Computed values

DFT-PBEsol gives a neutral Lu-on-Al antisite (12-fold site) in LuCr4Al8 [I4/mmm] (26-atom cell) (remark: doubtful) a mean radial displacement of the defect's first coordination shell (positive outward) of 0.055 Å and a maximum atomic displacement in the host lattice of 0.111 Å.
DFT-r2SCAN gives Zr$_2$Ti$_3$Si$_4$ [P2$_1$/c] a lattice parameter a of 6.827 Å, a b-axis length of 6.816 Å, a unit-cell edge length c of 6.636 Å, a density of 4.987 g/cm^3, an avg. NN distance r$_{NN}$ of 2.540 Å and a conventional unit cell angle β of 109.0 deg.
DFT-HSE06 gives PtGe$_2$ [Fm$\bar{3}$m] a calculated energy band gap of 0.00 eV. In experiments on PtGe2 (Pnnm), the band gap is 0 eV (metallic, no gap).
DFT-HSE06 gives Sn substituting for Si (site 2 of 2) in B3Si [Imma] (1 in 8) a calculated largest gap near E$_F$ of 1.672 eV and a calculated energy gap between occupied and unoccupied states of 1.672 eV. As measured, undoped B3Si (Imma) has a band gap of 2.0 eV (diffuse reflectance).
DFT-HSE06 gives a neutral H interstitial defect in Pd$_4$GeSe$_8$ [R$\bar{3}$m] (26-atom cell, from the pure elements) (remark: doubtful: it includes the strain energy of another functional's geometry) a defect formation enthalpy ΔH$_f$ of 0.26 eV.
r2SCAN+SOC predicts that the (110) surface of CaMgYZn [F-43m] (10.4 Å film) has an electronic DOS in a window of about ±0.2 eV centered on the Fermi energy of 0.759 states/eV per atom.
DFT-HSE06 predicts that KH$_4$MnO$_2$Cl$_3$ [P$\bar{1}$] has a calculated largest gap near E$_F$ of 5.078 eV, a calculated energy gap between occupied and unoccupied states of 5.078 eV and a largest local magnetic moment (spin contribution) of 4.589 μ_B.
DFT (LDA) gives a (001) slab of Ni$_5$Al [Pmmn] (9.9 Å film) a vacuum work function of 4.26 eV.
DFT-PBEsol gives Zr$_8$Ga$_3$Co [P422] an electronic DOS in a window of about ±0.4 eV centered on the Fermi energy of 1.224 states/eV per atom, a G$_{VRH}$ of 23.54 GPa, an E$_{Hill}$ of 66.19 GPa, a highest Γ-point phonon frequency of the simulation cell of 240.0 cm⁻¹, an enthalpy of mixing ΔH$_{mix}$ from the I4/mcm end members Zr$_2$Co and Zr$_2$Ga of 39.36 meV atom⁻¹ and a VRH Poisson's ratio of 0.406.
DFT-r2SCAN gives Ge substituting for Bi (site 1 of 2) in Ba2Bi2O7 [Imma] (1 in 8) a lattice parameter a of 7.953 Å, a b-axis length of 10.96 Å, a unit-cell edge length c of 8.099 Å, a doped-site bond distance d$_{avg}$, averaged over the 6 nearest neighbours of 1.939 Å and a relative variation of the volume per atom of -2.344 %.
DFT-HSE06 predicts that a (11$\bar{2}$0) slab of CaYPt$_4$Sn$_2$ [P$\bar{6}$m2] (11.3 Å film) has a vacuum work function of 3.95 eV.
N12 predicts that a Ba substitutional on Ca (4-fold site) in Ca$_5$Ga$_3$ [Fmmm] (1 in 20) has an electronic DOS in a window of about ±0.4 eV centered on the Fermi energy of 0.820 states/eV per atom.
r2SCAN+SOC gives a Ca substitutional on Mg (site 3 of 3) in Mg$_5$Y$_3$ [Cmmm] (1 in 20) (remark: doubtful: it includes the strain energy of another functional's geometry) a substitutional energy of 0.79 eV.
DFT-PBEsol gives a (100) slab of FeB [Cmcm] (4.2 Å film) a vacuum work function of 4.81 eV. As measured, FeB (Pnma) has a work function of 3.6 eV.
DFT-r2SCAN gives a neutral Ti vacancy (8-fold site) in Ti2Ge [P4/nmm] (24-atom cell) an electronic DOS in a window of about ±0.4 eV centered on the Fermi energy of 0.852 states/eV per atom.
DFT-PBEsol gives the (001) surface of VP4 [C2/c] (8.1 Å film) an electronic DOS in a window of about ±0.2 eV centered on the Fermi energy of 0.591 states/eV per atom.